Computed values

Formula	Space group	Functional	Mean atomic volume [Å³/atom]	observed
rutile HfO2	-	rSCAN	12	HfO2 (P21/c): volume 11.53 Å³/atom (diffraction)
lead hafnium oxide (PbHfO3)	P4mm, #99	DFT-r2SCAN	14	PbHfO3 (Pbam): volume 14.10 Å³/atom (100 K, diffraction)